DFT results

compound  space group  system  method  remark  result  observed
gadolinium ruthenium oxide Gd₅Ru₂O₁₂  No. 12  double counting: following, bands: pbesol, kelvin: 600  PBEsol+DMFT at 600 K  -  fraction of states at the poorer edge of the gap from a single magnetic species in dynamical mean-field theory 0.00 %  -
lanthanum yttrium chromium oxide LaYCrO₆  No. 5  -  r2SCAN  -  enthalpy of formation -3.02 eV per atom  -
Fe3Co5  P4/mmm  -  r²SCAN with spin-orbit coupling in second variation  -  orbital contribution μL to the moment of the most magnetic atom in r²SCAN 0.051 Bohr magnetons  -
Ca2MnAl3  P4332  (100) surface  r2SCAN  -  specific surface energy 1.07 J/m^2  -
manganese beryllium boride Mn₅BeB₂  No. 140  (101) face  r2SCAN  -  work function Φ 4.19 eV  -
KBaMn₄Cu₂As₅  No. 107  -  r2SCAN  -  shear modulus μ 23 GPa; modulus of elasticity in tension 57 GPa  -
silver titanium fluoride Ag₂TiF₆  No. 136  -  r2SCAN  -  V/N 15.4 A^3/atom  -
In₂HfGeTe₆  No. 164  -  r²SCAN+rVV10  -  enthalpy of formation -0.45 eV per atom  -
cobalt vanadium nitride CoV₂N₃  No. 38  -  PBEsol  -  calculated density 6.69 g/cm3; energy above the convex hull of competing phases 160 meV/atom; DOS(EF) 0.40 per eV per atom  -
V-Fe-Ir compound V₂FeIr  No. 40  -  r2SCAN  -  calculated density 10.99 g/cm3; atomization energy per atom 5.66 eV per atom; DOS(EF) 0.984 per eV per atom  -
SrVF4  Cmc21  -  r²SCAN+U  -  calculated density 4.15 g/cm3; energy above the convex hull of competing phases 37 meV/atom  -
MgScZrN3  Cmcm  -  r2SCAN  -  enthalpy of formation -1.79 eV per atom  -
yttrium iron silicide YFe₃Si₂  No. 191  (30-31) face  r2SCAN  -  work function Φ 3.74 eV  -
titanium chromium carbide Ti₃CrC₄  No. 139  -  r2SCAN  -  V/N 9.8 A^3/atom  -
barium strontium iron nitride Ba₂SrFeN₃  No. 12  -  r2SCAN  -  theoretical minimum direct band gap 0.91 eV  -
Cu3Au-type Pd₃Pb  -  -  PBEsol  -  magnetic moment per atom 0.00 μ_B/atom  -
aluminum titanium oxide Al₂Ti₃O₅  No. 2  -  r²SCAN+U  -  V/N 10.4 A^3/atom  -
yttrium rhodium tungsten oxide YRhWO₆  No. 14  -  r2SCAN  -  magnetic moment per atom 0.00 μ_B/atom  -
Mn2CoAlC  P4/mmm  -  r2SCAN  -  calculated density 5.91 g/cm3; energy above the convex hull of competing phases 138 meV/atom; atomization energy per atom 4.60 eV per atom; DOS(EF) 0.55 per eV per atom  -
WMoO5  I-42d  -  r²SCAN+rVV10  -  maximum local moment m_max 0.06 Bohr magnetons; Js 0.00 T; Fermi-level spin polarization magnitude 0.00 %  -
lanthanum manganese nitride La₅Mn₃N₈  No. 47  -  r2SCAN  -  magnetic moment per atom 0.00 μ_B/atom  -
V3BC2  C2  -  r2SCAN  -  enthalpy of formation -0.68 eV per atom  -
scandium oxide Sc₂O₃  No. 148  spin-unpolarized  r²SCAN+U  -  calculated density 3.84 g/cm3  Sc2O3 (body-centred cubic, Ia-3): density 3.864 g/cm³
titanium arsenide Ti₅As₂  No. 62  -  r²SCAN+rVV10  -  calculated density 5.71 g/cm3; energy above the convex hull of competing phases 79 meV/atom; atomization energy per atom 5.15 eV per atom; DOS(EF) 0.60 per eV per atom  -
rhodium iridium oxide Rh₃Ir₂O₇  No. 143  -  r2SCAN  -  compression modulus 215 GPa  -
barium calcium yttrium sulfide BaCaY₂S₅  No. 11  -  r2SCAN  -  enthalpy of formation -2.42 eV per atom  -
nitratine (NaNO3)  R-3c  -  r2SCAN  -  V/N 12.2 A^3/atom  volume 12.69 Å³/atom (diffraction)
mcbirneyite (Cu₃V₂O₈)  -  -  r²SCAN+U  -  E(trial's own order) − E(lowest order found, collinear or not) 0.0 meV per magnetic atom; stabilisation energy of non-collinear magnetic order at fixed crystal structure 0.0 meV per magnetic atom; stabilisation energy of non-collinear magnetic order with respect to the lowest-energy collinear order 0.0 meV per magnetic atom; energy lowering from the most stable planar or collinear to a non-coplanar spin structure 0.0 meV per magnetic atom; ΔE = E(FM) − E(lowest order, noncollinear included) 5 meV per magnetic atom; net magnetization μ₀M with unconstrained spin directions 0.00 T  -
TiGeO₄  No. 65  -  r²SCAN, Reuss's bound at 300 K  -  r2SCAN Reuss-averaged bulk modulus at 300 K 223.9 GPa  -
LaNi₂NO₅  No. 1  -  r²SCAN+U  -  theoretical bandgap 1.15 eV  -
MnGeO4  P2/c  -  HSE06  -  theoretical minimum direct band gap 3.05 eV  -
potassium sodium ruthenium oxide K₃NaRu₂O₈  No. 15  -  r2SCAN  the crystal is unstable  O₂ release energy -0.30 eV per molecule  -